First-principles data

## Al$_4$PAs$_3$ in Pmm2, no. 25, neutral phosphorus on the arsenic site (P$_{As}$) (site 1 of 2), 32-atom supercell, referenced to the pure elements
PET-OMat-S (machine-learned potential) results
energy of formation: -0.28 eV

## Ti$_4$GaAl$_3$ in Pmmm, no. 47
PBE results
mean density of states in a window of roughly ±0.4 eV centred on E$_F$: 0.860 states/eV per atom

## monoclinic InGaO3 in C2/m, (100) surface, 19.4 Å film
revPBE+D3(BJ) results
IP: 6.59 eV

## GeSi$_3$O$_8$ in C2/m, no. 12, neutral silicon monovacancy (V$_{Si}$) (site 2 of 2), 36 atoms per supercell
PBEsol results
average displacement of first-nearest-neighbor atoms away from the defect site: 0.108 angstrom
greatest distance moved by any host atom: 0.141 angstrom

## HfZr, (11-20) film, about 10 Å thick
PBE results
remark: doubtful
mean density of states in a window of roughly ±0.2 eV centred on E$_F$: 0.890 states/eV per atom

## Mo$_3$S$_4$Se$_2$, chlorine incorporated on the sulfur sublattice (Cl$_{S}$) (site 3 of 4) in a sheet, substitution level 1/12
PBE results
remark: doubtful
IP: 4.14 eV

## LaMnSi$_2$ in Cmcm, no. 63, neutral lanthanum monovacancy (V$_{La}$), 32-atom supercell, referenced to the pure elements
LAK results
remark: doubtful: it includes the strain energy of another functional's geometry
energy of formation: 3.60 eV

## Co$_2$Pd in P-3m1, no. 164, (11-20) facet, 3.9-Å-thick slab
PBE results
surface formation energy: 1.91 J/m²

## Sn$_2$CdSeTe$_2$ in P3m1, no. 156, phosphorus incorporated on the selenium sublattice (P$_{Se}$), substitution level 1/4
PBEsol results
remark: doubtful
mean density of states in a window of roughly ±0.4 eV centred on E$_F$: 0.278 states/eV per atom

## stishovite (silicon(IV) oxide) in P4$_2$/mnm, no. 136, (001) facet, 4.0-Å-thick slab
LDA results
surface formation energy: 3.73 J/m²
expt.: SiO2 (phase not stated): mean surface energy = 0.287 J/m²

## Ba$_2$ZrSnO$_6$ in Fm-3m, no. 225
optB88-vdW results
remark: doubtful
cell volume per atom: 14.8 Å³/atom

## beta-InSe in P63/mmc, sheet, 3 layers
PBE+D3(BJ) results
electron affinity (EA): 4.69 eV
expt.: InSe (layered, R3m): electron affinity = 4.45 eV (few layers)